MACE-MPA-0 (machine-learned potential) run on cubic Bi3Fe4SbTa4 (P-43m) finished: mean atomic volume = 17.7 Å³/atom
SevenNet-0 (machine-learned potential) run on TiNbO4 (Cmmm) finished: mean atomic volume = 11.5 Å³/atom
PET-OMAD-S+D3(BJ) (machine-learned potential) run on HfSSe (P3m1) finished: mean atomic volume = 21.4 Å³/atom
PET-MAD-S 1.6 (machine-learned potential) run on NiAs-type PtSb (P6_3/mmc) finished: mean atomic volume = 20.9 Å³/atom; vs experiment: volume 20.10 Å³/atom (diffraction)